Calculated properties

Calculations on Mo substituting for Mn in MnFe2Si (Fm-3m) (1 in 8) with DFT-PBEsol yield an a-axis length of 5.546 angstrom, an average distance from the dopant site to its 8 nearest neighbors of 2.421 angstrom and a change in average atomic volume of 1.411 %.
With DFT-PBEsol, we obtain for a (110)-oriented surface of La-Sc-Al compound LaSc₂Al₃ (P4/mmm) (t_film = 4.9 Å) a work function of 3.16 eV.
Calculations on the SrAsH(110) surface (P2₁/m) (t_film = 6.3 Å) with DFT-r2SCAN yield a surface formation energy of 0.36 J/m2.
Calculations on ZnHg₃V₄O₁₄ (zinc mercury vanadium oxide) (C2) with DFT-r2SCAN yield an absorption edge at α = 10 μm⁻¹ of 2.983 eV, a R at 589 nm of 19.47 %, a n(589 nm) of 2.579, an extinction coefficient at 589 nm of 0.007, a n(193 nm) of 1.810 and an extinction coefficient at 193 nm of 1.490.
Calculations on Br replacing Te (next to 3 Hf) in a sheet of Hf₃SnSe₆Te₂ (1/6 substitution) with r2SCAN+rVV10 (remark: doubtful) yield a work function of 5.41 eV.
Calculations on Ti5C4O (R-3m) with DFT (LDA) yield a density of states within about 0.4 eV of the Fermi energy of 0.387 states/eV per atom.
Calculations on BiNbO₄ (bismuth niobium oxide) (I4₁/a) with DFT-PBEsol yield an average volume per atom of 13.2 Å³/atom. As measured, BiNbO4 (P-1) has a volume of 13.55 Å³/atom (diffraction).
With DFT-HSE06, we obtain for a (11-20)-oriented surface of Nb-Pt-Cu compound NbPtCu (P-6m2) (t_film = 6.5 Å) a theoretical electronic band gap of 0.00 eV.
Calculations on Zn replacing Mg in Mg-Pd-In compound MgPd₄In₃ (I4/mmm) (1/4 substitution) with DFT-r2SCAN yield a density of states within about 0.4 eV of the Fermi energy of 0.326 states/eV per atom.
With DFT-r2SCAN, we obtain for the Sc-Ir-Cu-In compound Sc₄IrCu₂In (R-3m) an E_f of -0.59 eV per atom.
Calculations on a neutral N interstitial in Mg6Pd5Sn (C2/m) (24-atom cell, from the pure elements) with OFR2 (remark: doubtful: it includes the strain energy of another functional's geometry) yield a formation energy E_f of 0.47 eV.
Calculations on the Fe-Co-Pt-Ni compound Fe₅Co₃PtNi (P4mm) with PET-OMat-S (machine-learned potential) yield a Voigt–Reuss–Hill shear modulus of 68.69 GPa, an E_VRH of 182.4 GPa, an elastic tensor component C11 of 232.5 GPa, an elastic tensor component C12 of 136.5 GPa, an elastic tensor component C13 of 158.1 GPa and an elastic tensor component C33 of 219.3 GPa.